SevenNet-0 (machine-learned potential) run on Ti₄MoCo₅ in P4/mmm, tetragonal (remark: without LO-TO splitting) finished: highest-frequency Γ mode without LO–TO splitting = 214 cm⁻¹
hybrid DFT (HSE06) run on TaAg2In in P4mm (remark: without LO-TO splitting) finished: highest-frequency Γ mode without LO–TO splitting = 171 cm⁻¹
DFT (r2SCAN) run on NiSn in P6₃/mmc, hexagonal, in the unit cell of PtSn (remark: without LO-TO splitting) finished: highest-frequency Γ mode without LO–TO splitting = 145 cm⁻¹
SevenNet-l3i5 (machine-learned potential) run on TiIrCoAl in F-43m, at 12 GPa (remark: without LO-TO splitting) finished: highest-frequency Γ mode without LO–TO splitting = 289 cm⁻¹
DFT (LDA) run on Ba2AuAs in Fm-3m (remark: without LO-TO splitting) finished: highest-frequency Γ mode without LO–TO splitting = 112 cm⁻¹
DFT (r2SCAN) run on Al2SnSe in I-42d, +3% biaxial strain in the (110) plane, other dimensions held (remark: without LO-TO splitting) finished: highest-frequency Γ mode without LO–TO splitting = 332 cm⁻¹
Stillinger-Weber (force field) run on CdZn₂SeTe₂ in P3m1, trigonal (remark: without LO-TO splitting) finished: highest-frequency Γ mode without LO–TO splitting = 301 cm⁻¹
MACE-MPA-0 (machine-learned potential) run on C15 TiCr₂, -1.5% biaxial strain parallel to (001) (remark: without LO-TO splitting) finished: highest-frequency Γ mode without LO–TO splitting = 368 cm⁻¹
DFT (r2SCAN) run on MgLa2TiO6 in R-3 (remark: without LO-TO splitting) finished: highest-frequency Γ mode without LO–TO splitting = 729 cm⁻¹ [lab value: MgLa2TiO6 (P21/c): highest zone-centre phonon = 722.2 cm⁻¹ (powder, Raman)]
DFT (r2SCAN) run on ZnGeO3 in C2/m (remark: without LO-TO splitting) finished: highest-frequency Γ mode without LO–TO splitting = 790 cm⁻¹
PET-OMat-S (machine-learned potential) run on VAu in P4/nmm, tetragonal, in the unit cell of TiAu (remark: without LO-TO splitting) finished: highest-frequency Γ mode without LO–TO splitting = 177 cm⁻¹
DFT-PBEsol run on Si4GeSn3 in P2, +2.4% uniaxial strain along [001], other dimensions held (remark: without LO-TO splitting) finished: highest-frequency Γ mode without LO–TO splitting = 402 cm⁻¹
vdW-DF3-opt2 run on V₃PtN in Pm-3m, cubic (remark: without LO-TO splitting) finished: highest-frequency Γ mode without LO–TO splitting = 717 cm⁻¹
DFT (r2SCAN) run on Al₄SiGe₃P₄ in Cm, monoclinic, -1% biaxial strain parallel to (001) (remark: without LO-TO splitting) finished: highest-frequency Γ mode without LO–TO splitting = 451 cm⁻¹
HSE12s run on CoMo in Pm-3m (remark: not the ground state; without LO-TO splitting) finished: highest-frequency Γ mode without LO–TO splitting = 271 cm⁻¹
DFT (r2SCAN) run on wurtzite Si₀.₅Ge₀.₅, applied [11-20]–[0001] shear of +1.2% (remark: without LO-TO splitting) finished: highest-frequency Γ mode without LO–TO splitting = 413 cm⁻¹ [lab value: Si0.5Ge0.5 (diamond-type random alloy, Fd-3m): highest zone-centre phonon = 490 cm⁻¹ (film, 300 K, Raman scattering)]
DFT (r2SCAN) run on ScZrSi₂Sb₂ in P4mm, tetragonal (remark: without LO-TO splitting) finished: highest-frequency Γ mode without LO–TO splitting = 308 cm⁻¹
DFT (r2SCAN) run on CsKS in F-43m, cubic (remark: without LO-TO splitting) finished: highest-frequency Γ mode without LO–TO splitting = 145 cm⁻¹
SevenNet-0 (machine-learned potential) run on Hg₃ZnSTe₃ in R3m, rhombohedral, -1.2% biaxial strain parallel to (11-20) (remark: without LO-TO splitting) finished: highest-frequency Γ mode without LO–TO splitting = 244 cm⁻¹
DFT-PBEsol run on Bi₂AsN in P4/mmm, tetragonal, in the unit cell of Y₂AsN (remark: without LO-TO splitting) finished: highest-frequency Γ mode without LO–TO splitting = 198 cm⁻¹
DFT-PBEsol run on TiGe₃C₄ in R3m, rhombohedral (remark: without LO-TO splitting) finished: highest-frequency Γ mode without LO–TO splitting = 754 cm⁻¹
DFT-PBEsol run on Sr₃OSe₂ in P-3m1, trigonal (remark: without LO-TO splitting) finished: highest-frequency Γ mode without LO–TO splitting = 292 cm⁻¹
PET-OMat-S (machine-learned potential) run on Fe₂Pd₂Al in R-3m, rhombohedral (remark: without LO-TO splitting) finished: highest-frequency Γ mode without LO–TO splitting = 295 cm⁻¹
DFT-PBEsol run on Ba₂ScSnO₆ in Fm-3m, cubic (remark: without LO-TO splitting) finished: highest-frequency Γ mode without LO–TO splitting = 711 cm⁻¹